Calculated properties

formula & symmetry & system & method & remark & total magnetic moment per atom [μ_B/atom] & observed \\
\hline
tetragonal LaMnZn$_2$ & P4/mmm & - & GGA-PBEsol & - & 0.80 & - \\
trigonal SrMn$_2$As$_2$ & P-3m1 & - & GGA-PBEsol & - & 0.00 & - \\
RbRe2O6 & Fd-3m & - & DFT-LDA & - & 0.00 & - \\
tetragonal Fe$_2$Co$_3$Ni$_3$ & P-4m2 & (001) plane strained biaxially by +1%, remaining dimensions unchanged & DFT-LDA & - & 1.44 & - \\
monoclinic Co$_3$NiCu$_2$ & Cm & -1% uniaxial strain parallel to [010] & GGA-PBE & - & 0.91 & - \\
orthorhombic silver nickel oxide & Cmcm & - & DFT-LDA & - & 0.00 & - \\
RbNiCl3 & P63/mmc & +1% uniaxial strain along [0001] & r2SCAN meta-GGA & - & 0.40 & - \\
trigonal CoAg$_2$Al$_5$ & P-3m1 & [0001] axis strained by +1.6%, remaining dimensions unchanged & GGA-PBE & - & 0.08 & - \\
Mo2 Nb1 Re1 S8 & P-6m2 & -1.5% biaxial strain in the (0001) plane & PBE+D3(BJ) & - & 0.04 & - \\
Ru4Co3 & R-3m & - & DFT-LDA & - & 0.10 & - \\
Fe4 Mg1 Ni1 O8 & R3m & -1.6% biaxial strain in the (0001) plane & r2SCAN meta-GGA & not the ground state & 1.57 & Fe4 Mg1 Ni1 O8 (alloy, Fd-3m): saturation moment per atom 0.2132 μB (nanostructure, 5 K, SQUID saturation magnetization) \\
hexagonal Cr$_3$Rh$_2$Sn$_2$ & P6$_3$/mmc & - & GGA-PBE & - & 0.02 & - \\